Fe2Pd3Au (space group P4/mmm) | HSEsol | volume per atom 14.5 A^3/atom
orthorhombic Ba₃SiO (space group Imma) | HISS+SOC | volume per atom 30.5 A^3/atom
Zn2PN3 (space group Cmc21) | PET-OMAD-S (machine-learned potential) | volume per atom 10.4 A^3/atom
orthorhombic Nb (space group Fddd), under 9 GPa pressure | GAM | volume per atom 17.7 A^3/atom; vs experimental value: Nb (Im-3m) at ambient pressure: volume = 18.07 Å³/atom (diffraction)
hexagonal AuCuGa₂O₄ (space group P6̄m2), under 16 GPa pressure | LDA+U | volume per atom 10.3 A^3/atom
tetragonal InGa₃N₄ (space group P4̄m2), +2.25% uniaxial deformation along [100] | PET-OMat-S+D3(BJ) (machine-learned potential) | volume per atom 12.6 A^3/atom
orthorhombic GaAl₃P₃Sb (space group Pmm2) | SG4 | volume per atom 22.2 A^3/atom
trigonal ZnAs₂ (space group P3̄m1) | optPBE-vdW | volume per atom 20.5 A^3/atom; vs experimental value: ZnAs2 (P21/c): volume = 23.29 Å³/atom (diffraction)
B33 NiTi (space group Cmcm), -0.5% biaxial strain in the (001) plane | TM | volume per atom 13.4 A^3/atom; vs experimental value: unstrained NiTi (P21/m): volume = 13.64 Å³/atom (diffraction)
hexagonal La₂TeSeH₂ (space group P6̄m2) | DFT (r2SCAN) | volume per atom 21.5 A^3/atom
tetragonal TaAsO₅ (space group P4/nmm) | DFT (PBEsol) | volume per atom 12.8 A^3/atom
two-layer pseudowollastonite (CaSiO₃) | PET-MAD-S 1.6+D3(BJ) (machine-learned potential) | volume per atom 13.1 A^3/atom; vs experimental value: volume = 13.27 Å³/atom (diffraction)